DFT results

Calculations on high-temperature tetragonal niobium oxide phosphate with r2SCAN yield a calculated bandgap energy of 3.69 eV.
With GLLB-SC, we obtain for Ba3ZrTi2O9 (Cmmm) (+1.6% uniaxial strain along [100]) a calculated bandgap energy of 3.97 eV.
Calculations on trigonal MgBe2P2 (#164) (under uniaxial strain of -0.8% in the [11-20] direction) with HSE06@PBE yield a calculated bandgap energy of 1.20 eV.
With PBE0, we obtain for tetragonal InGaN2 (#115) a calculated bandgap energy of 1.95 eV. Experiment gives In0.5Ga0.5N (alloy, wurtzite, P63mc) a band gap of 1.75 eV (film, 295 K, optical absorption).
Calculations on tetragonal LaYAl2O6 (#123) with HSE06 yield a calculated bandgap energy of 4.61 eV.
With PBE, we obtain for cubic PtCuAl (#216) a calculated bandgap energy of 0.00 eV.
Calculations on tetragonal lithium zinc niobate (#91) with PBE0@PBE yield a calculated bandgap energy of 5.67 eV.
With revPBE, we obtain for germanium-I a calculated bandgap energy of 0.00 eV.
With rev-vdW-DF2, we obtain for trigonal MoSeTe (#164) (+0.5% biaxial strain parallel to (0001)) a calculated bandgap energy of 0.42 eV.
With B3LYP, we obtain for rhombohedral Al7P3As2Sb2 (#160) (-4.5% biaxial (0001) strain at constant perpendicular cell length) a calculated bandgap energy of 0.91 eV.
Calculations on orthorhombic HfZrTi2O8 (#25) with r2SCAN yield a calculated bandgap energy of 2.65 eV.
Calculations on trigonal Ga4TeSe2S (#156) (-3% biaxial strain parallel to (0001)) with HSE06 yield a calculated bandgap energy of 0.99 eV.
Calculations on InBSF4 (F-43m) with PBE+SOC yield a calculated bandgap energy of 0.00 eV.
Calculations on orthorhombic Au3Ag3Sn2 (#38) (-3.6% biaxial (001) strain at constant perpendicular cell length) with PBE yield a calculated bandgap energy of 0.00 eV.
With optB88-vdW, we obtain for monoclinic IrPtNi6Si8 (#6) (-1.2% biaxial strain parallel to (001)) a calculated bandgap energy of 0.00 eV.
With r2SCAN, we obtain for Ge3S4Se2 (P-3m1) (on the lattice of Sn3S4Se2) a calculated bandgap energy of 0.30 eV.
Calculations on O3-lithium cobaltate (+3% biaxial (0001) strain at constant perpendicular cell length) with PBE yield a calculated bandgap energy of 0.89 eV.
Calculations on B2 TaRu with PW91 yield a calculated bandgap energy of 0.00 eV.
Calculations on full-Heusler FeCo2Si (+1% biaxial (001) strain at constant perpendicular cell length) with PBE yield a calculated bandgap energy of 0.00 eV.
Calculations on gamma-magnesium orthogermanate with r2SCAN yield a calculated bandgap energy of 4.05 eV. Measurements on Mg2GeO4 (spinel, Fd-3m) find an optical gap of 5.1 eV (film, spectroscopic ellipsometry).
Calculations on hexagonal Mn4HgPb (#187) (-1.2% biaxial strain parallel to (10-10)) with revTPSS yield a calculated bandgap energy of 0.00 eV.
With HSE06, we obtain for cubic lead sulphide (#225) (at the lattice parameters of PbSe) a calculated bandgap energy of 1.21 eV. Experimentally, unstrained PbS (cubic, Fm-3m) has a band gap of 0.41 eV (298 K).
Calculations on lime (calcia) with GW (G0W0@PBE) yield a calculated bandgap energy of 5.98 eV. Measurements on it find a band gap of 6.9 eV (rocksalt).
Calculations on hexagonal NbV4C3 (#194) (external pressure of 5 GPa) with rSCAN yield a calculated bandgap energy of 0.00 eV.